Calculated properties

Crystal & Symmetry & System & Method & Remark & Result & experimental value \\
\hline
Ti3S4F & P6_3/mmc & - & r2SCAN+rVV10 & the magnetic order is undecided & magnetization M 0.00 Bohr magnetons per atom & - \\
BaSrHfFePN2H(001) surface & P4/nmm & - & r2SCAN meta-GGA & - & surface energy γ 0.16 J m⁻² & - \\
RhSbSe & Pmn21 & no spin & r2SCAN+rVV10 & - & theoretical density 8.18 g/cc; cohesive energy 4.40 eV per atom; Fermi-level density of states 0.06 per eV per atom & RhSbSe (pyrite type, P213): density 8.56 g/cm³ (298 K, ordered, X-ray density) \\
Mn3Fe4Co & I4/mmm & - & r2SCAN meta-GGA & - & cell volume per atom 12.0 Å³/atom & - \\
Mg7Mn5V4O16 & R3m & - & r2SCAN+U & - & formation energy per atom -2.47 eV per atom & - \\
Sr2ZnSeO6 & R-3m & - & r2SCAN meta-GGA & - & cell volume per atom 12.1 Å³/atom & - \\
TlAgF4 & I4_1/a & - & r2SCAN meta-GGA & - & magnetization M 0.00 Bohr magnetons per atom & - \\
InNbO3 & Pca2_1 & - & r2SCAN+rVV10 & - & formation energy per atom -2.37 eV per atom & - \\
Y4MnN5 & C2/m & - & r2SCAN meta-GGA & - & ferromagnetic stabilization energy relative to the lowest competing magnetic order -247 meV per magnetic atom & - \\
Nd2ZrVO6(001) surface & P2_1/c & - & r2SCAN meta-GGA & may be polar & surface energy γ 1.55 J m⁻² & - \\
KZnP & P6_3/mmc & - & r2SCAN+rVV10 & - & cell volume per atom 23.7 Å³/atom & volume 24.48 Å³/atom (diffraction) \\
Ti2MnCu & Fm-3m & - & r2SCAN meta-GGA & - & shear modulus 56 GPa; tensile modulus 151 GPa & - \\
Ti9Mo3Al4 & Pm-3m & - & r2SCAN meta-GGA & - & theoretical density 5.31 g/cc; E_hull (compound itself excluded from the hull) 27 meV atom⁻¹; cohesive energy 4.91 eV per atom; Fermi-level density of states 0.66 per eV per atom & - \\
FeNb4Te4 & P4/mcc & double counting: fixed, bands: pbesol, kelvin: 600 & PBEsol+DMFT at 600 K with a fixed double counting, paramagnetic & - & gap in the paramagnetic DMFT spectral function 0.0 eV; DMFT quasiparticle mass enhancement m*/mb 1.50; Sommerfeld coefficient γ per formula unit from DMFT 32.7 mJ/(mol K²); DMFT long-time local moment along one axis in the paramagnetic state, maximum over sites 0.70 μB; maximum instantaneous local moment along a single axis (DMFT) 1.91 μB & - \\
TaVI6 & P4_2/m & - & r2SCAN+U+rVV10 & the magnetic order is undecided & maximum local magnetic moment 2.58 μB; volume magnetization μ0M 0.08 T; ferromagnetic stabilization energy relative to the lowest competing magnetic order 0.3 meV per magnetic atom & - \\
KFeBr3 & Pnma & - & r2SCAN+U+rVV10 & - & cell volume per atom 27.2 Å³/atom & - \\
B2O2S & P1 & - & r2SCAN+rVV10 & - & formation energy per atom -1.85 eV per atom & - \\
V6NiGe & Pm-3 & double counting: fixed, bands: r2scan, kelvin: 600 & r2SCAN+DMFT at 600 K with a fixed double counting, paramagnetic & - & gap in the paramagnetic DMFT spectral function 0.0 eV; DMFT quasiparticle mass enhancement m*/mb 1.34; Sommerfeld coefficient γ per formula unit from DMFT 51.5 mJ/(mol K²); DMFT long-time local moment along one axis in the paramagnetic state, maximum over sites 0.34 μB; maximum instantaneous local moment along a single axis (DMFT) 1.86 μB & - \\
SmCoSi2 & Cmcm & (131) surface, no spin & r2SCAN meta-GGA & - & surface energy γ 1.47 J m⁻² & - \\
Ni(BF4)F2 & P-1 & - & r2SCAN+U & - & formation energy per atom -2.33 eV per atom & - \\
Sr2Hf3S8(42-1) surface & C2/m & - & r2SCAN+rVV10 & - & surface energy γ 0.60 J m⁻² & - \\
FeNi2 & Cmmm & double counting: fixed, bands: r2scan, kelvin: 600 & r2SCAN+DMFT at 600 K with a fixed double counting, paramagnetic & - & gap in the paramagnetic DMFT spectral function 0.0 eV; DMFT long-time local moment along one axis in the paramagnetic state, maximum over sites 2.31 μB; maximum instantaneous local moment along a single axis (DMFT) 2.63 μB & - \\
alpha-copper(II) orthovanadate & - & - & r2SCAN+U & - & net magnetization per magnetic atom after relaxation of the spin directions 0.00 μB & - \\
CuCrF8 & Cmcm & - & r2SCAN+U+rVV10 & - & E_hull (compound itself excluded from the hull) 40 meV atom⁻¹ & - \\